Calculated properties

AM05 gives MgZn3Se2Te2 (P3m1) (+2.4% biaxial strain in the (0001) plane, other dimensions held) a me* of 0.13 m_e. rVV10 gives hexagonal ordered W0.75Mo0.25S2 (P-6m2) a calculated minimum vertical band gap of 1.360 eV. Experimentally, W0.75Mo0.25S2 (alloy, P63/mmc) has an optical gap of 1.9 eV (1 layer, reflectance contrast at room temperature). GGA-PBE gives monoclinic ordered Sc0.5In0.5N (C2/m) (remark: doubtful) a hole effective mass (harmonic mean over directions) of 0.611 m_e. r²SCAN predicts that tetragonal Al2Ni3Mn (P4/mmm) has a net magnetization of 0.76 μ_B/atom. LDA predicts that rhombohedral Cu3LiO2 (R-3m) has a calculated bandgap of 1.31 eV. LDA gives monoclinic disodium hydrogen phosphate (Na2HPO4) (P21) (+1% [010] uniaxial strain, lateral dimensions fixed) a calculated bandgap of 4.78 eV. GGA-PBEsol predicts that tetragonal AlAgPtRu2 (I4mm) has a density of states N(E) averaged over approximately EF ± 0.2 eV of 1.129 states/eV per atom. SevenNet-l3i5 (machine-learned potential) predicts that W3MoGeSi7 (Cm) (+3.6% biaxial strain in the (001) plane) has a volume of 14.5 A^3/atom. GGA-PBE gives rhombohedral InScO3 (R3c) (fixed ScBiO3 cell) a mean distance between the indium site and the 6 closest atoms of 2.310 Å. GGA-PBE predicts that trigonal TaScS2 (P-3m1) (+4.5% equibiaxial strain in (11-20), other strain components zero) has a calculated bandgap of 0.00 eV. GGA-PBEsol gives a sheet of NbSe2 (-0.5% biaxial strain in its plane) a density of states N(E) averaged over approximately EF ± 0.2 eV of 0.879 states/eV per atom, an elastic strain energy of 0.913 meV/atom and an avg. in-plane σ2D (tension > 0) of -0.639 N/m. LDA predicts that tetragonal MoMgCa2O6 (I4/m) (remark: doubtful: it includes the strain energy of another functional's geometry) has a formation enthalpy of -2.97 eV/atom. PBE+D3(BJ) gives trigonal In4Te2SeS (P3m1) (P3m1 atomic arrangement with 12% mixed pairs) a formation enthalpy of -0.37 eV/atom. GGA-PBEsol gives trigonal Al2GaSb3 (P3m1) (+2.4% equibiaxial strain in (10-10), other strain components zero) a mean nearest-neighbour distance of 2.690 Å, a distance from antimony to the closest atom in its first coordination shell of 2.685 Å and a distance from antimony to the furthest atom in its first coordination sphere of 2.725 Å. GGA-PBE predicts that rhombohedral RuPbO3 (R3m) has a density of states N(E) averaged over approximately EF ± 0.2 eV of 0.545 states/eV per atom, a spin polarization ratio near the Fermi energy of -10.69 % and a maximum atom-resolved spin moment of 1.086 Bohr magnetons. GGA-PBE predicts that MnZnTe2 (R3m) (remark: not the ground state) has a net magnetization of 1.23 μ_B/atom. TPSS predicts that rhombohedral CdPbSe2 (R-3m) (biaxially strained by +1.5% in the (0001) plane) has a calculated minimum vertical band gap of 0.609 eV. GGA-PBE predicts that Ni2Ge (Pnma) has a crystallographic density Dx of 8.762 g/cm³, a mean nearest-neighbour distance of 2.392 Å, a lattice parameter a of 5.160 Å, a lattice parameter b of 3.833 Å, a unit cell dimension c of 7.282 Å and a mean distance between the nickel site and the 13 closest atoms of 2.626 Å. rev-vdW-DF2 predicts that InB2N3 (Amm2) has a crystallographic density Dx of 4.578 g/cm³, a mean nearest-neighbour distance of 1.535 Å, a lattice parameter a of 6.098 Å, a lattice parameter b of 2.735 Å, a unit cell dimension c of 15.52 Å and a mean distance between the indium site and the 3 closest atoms of 2.023 Å. r²SCAN predicts that TlSe-type TlInS2 (I4/mcm) has a volume of 26.1 A^3/atom. Experimentally, TlInS2 (P63/mmc) has a volume of 23.43 Å³/atom (diffraction). MACE-MPA-0 (machine-learned potential) gives trigonal Al3Ga2InAs6 (P31m) a formation enthalpy of -0.39 eV/atom. LDA predicts that trigonal NiFeMo (P3m1) has a density of states N(E) averaged over approximately EF ± 0.2 eV of 1.281 states/eV per atom, an average Fermi velocity of 2.807 10⁵ m/s, a spin polarization ratio near the Fermi energy of -29.72 % and a maximum atom-resolved spin moment of 2.033 Bohr magnetons. r²SCAN gives monoclinic sodium chromite (NaCrO2) (C2/m) (+3% [001] uniaxial strain, lateral dimensions fixed) a me* of 1.12 m_e. GGA-PBEsol predicts that 4H-silicon carbide (P63mc) has a volume of 10.3 A^3/atom. When SiC (R3m) is measured, the volume is 10.36 Å³/atom (diffraction). r²SCAN predicts that hexagonal InAg2 (P63/mmc) has a volume of 19.1 A^3/atom. r²SCAN predicts that tetragonal Ge2SnSiN4 (I-4) has a lattice parameter a of 5.123 Å, a unit cell dimension c of 8.524 Å, a crystallographic density Dx of 5.167 g/cm³ and a mean nearest-neighbour distance of 1.939 Å. LDA predicts that orthorhombic TaScB2 (Pmn21) ([010] axis strained uniaxially by -1.5%) has a density of states N(E) averaged over approximately EF ± 0.2 eV of 0.524 states/eV per atom. PET-OMat-S (machine-learned potential) predicts that monoclinic WSiC2 (Cm) has a volume of 11.8 A^3/atom. PBE+D3(BJ) predicts that wurtzite-derived zinc silicon nitride has a calculated bandgap of 3.44 eV. GGA-PBEsol predicts that orthorhombic GeSi2O6 (C222) (biaxially strained by +1.6% in the (010) plane) has a lattice parameter a of 5.255 Å, a lattice parameter b of 8.896 Å, a unit cell dimension c of 5.786 Å, a crystallographic density Dx of 2.760 g/cm³, a mean nearest-neighbour distance of 1.646 Å and a distance from silicon to the closest atom in its first coordination shell of 1.632 Å. GGA-PBEsol predicts that TaNbO5 (Pmc21) (-2.25% biaxial strain in the (001) plane, other dimensions held) has a me* of 0.71 m_e. PET-OMat-S (machine-learned potential) gives GeSi13 (R3m) an arithmetic mean of the Voigt and Reuss shear moduli of 58.84 GPa, an E_VRH of 143.3 GPa, an elastic modulus C11 of 171.3 GPa, an elastic modulus C12 of 46.11 GPa, an elastic modulus C13 of 37.00 GPa and an elastic modulus C33 of 179.8 GPa.